optPBE-vdW predicts that the (110) surface of CoNi2Cu2Al5 (P4mm) (8.2 Å film) (remark: doubtful) has a spin polarisation in the vicinity of the Fermi level of -4.64 %.
r2SCAN+D3(BJ) gives a neutral H interstitial defect in CaSb2O4 (C2/m) (supercell of 28 atoms) (remark: doubtful) a calculated largest gap near EF of 2.056 eV and a calculated HOMO-LUMO gap of 0.415 eV.
optB86b-vdW predicts that a neutral Te-site vacancy (next to 2 Cd and 2 Mg) in MgCd2HgTe4 (Amm2) (supercell of 32 atoms) has a calculated largest gap near EF of 0.626 eV and a calculated HOMO-LUMO gap of 0.626 eV.
DFT (r2SCAN) gives a (10-10)-oriented surface of Ba2Ag6In (P-3m1) (film 10.9 angstroms in thickness) a work function φ of 2.29 eV.
DFT (r2SCAN) gives a (1 0 0)-oriented surface of CaCoSi (P4/nmm) (film 17.4 angstroms in thickness) a specific surface energy of 1.41 J/m^2.
DFT-LDA gives substitutional Ge on the Sn site in Tl2Sn2S3 (C2/c) (substituted fraction x = 1/8) (remark: doubtful: it includes the strain energy of another functional's geometry) a substitution energy E_sub of 0.34 eV.
DFT (r2SCAN) gives a (1 1 0)-oriented surface of Ir4Rh5Ni (P4/mmm) (film 7.6 angstroms in thickness) a work function φ of 5.29 eV.
DFT (r2SCAN) predicts that Sb substituting for Sn in PbSnS2 (R-3m) (1 in 7) (remark: doubtful) has a substitution energy E_sub of 1.27 eV.
r2SCAN+D3(BJ)-ATM predicts that a neutral H interstitial defect in Zr5Ti3N8 (P2/m) (32-atom cell, chemical potentials of the pure elements) has a defect formation energy of 1.55 eV.
Experiment gives Sr2MnWO6 (P21/c) an ordered moment of 4.54 μB (for Mn, 2.4 K, neutron powder diffraction). HSE12 predicts that Sr2MnWO6 (P21/c) (remark: not the ground state) has a calculated largest gap near EF of 2.898 eV, a calculated HOMO-LUMO gap of 2.898 eV and a max. atomic spin moment ms of 4.410 μ_B.
DFT (PBEsol) gives a (100)-oriented film of BaFeSi3 (about 8 Å thick, orientation given in the ordered crystal's axes, with cobalt in place of the outermost iron) a work function φ of 3.36 eV.
hybrid DFT (HSE06) predicts that a (1 0 0)-oriented surface of Cs2ZnSnTe4 (I-42m) (film 13.5 angstroms in thickness) has a calculated E_gap of 1.99 eV.
hybrid DFT (HSE06) gives a (1 1 0)-oriented surface of HfZr2NbN4 (P4/mmm) (film 11.2 angstroms in thickness) an average DOS within approximately ±0.2 eV of the Fermi level of 0.275 states/eV per atom.
hybrid DFT (HSE06) predicts that a (1 1 0)-oriented surface of WCo5Al4 (P4/mmm) (film 7.8 angstroms in thickness) has a work function φ of 4.69 eV.
r2SCAN+SOC gives Y3GeC (Cmcm) a cell volume per atom of 22.3 Å^3/atom.
DD-RSH-CAM gives a neutral O-site vacancy (3-fold site) in Hg2WO4 (mercury(I) tungstate) (C2/c) (supercell of 28 atoms) a calculated largest gap near EF of 2.739 eV and a calculated HOMO-LUMO gap of 2.739 eV.
hybrid DFT (HSE06) gives a (001)-oriented film of Rh3Ni4 (approx. thickness: 12 Å, orientation: {100} (parent cubic basis)) (remark: doubtful) a work function φ of 4.81 eV.
DFT (r2SCAN) predicts that substitutional Rh on the Cr site in C11b Cr2Al (substituted fraction x = 1/18) has a substitution energy E_sub of -1.26 eV.
MACE-MPA-0 (machine-learned potential) predicts that substitutional O on the B site in Ta3B2 (P4/mbm) (substituted fraction x = 1/12) has a substitution energy E_sub of 0.91 eV.
HISS gives InBi2Te4 (R-3m) a calculated E_gap of 0.00 eV.
DFT (r2SCAN) predicts that Al5AsSb4 (I-4) has an a-axis length of 9.603 Å and a unit-cell edge length c of 6.076 Å.
DFT (PBEsol) gives a neutral Y-site vacancy in YInSe3 (R3c) (supercell of 30 atoms) a total magnetization of the cell of 1 μ_B and a max. atomic spin moment ms of 0.184 μ_B.
DFT (PBEsol) gives In substituting for Si in Nb4AlSiC2 (P-6m2) (1 in 4) a substitution energy E_sub of 1.26 eV.
PET-OMat-S (machine-learned potential) gives Fe12Al3Ga (Imm2) a cell volume per atom of 12.1 Å^3/atom.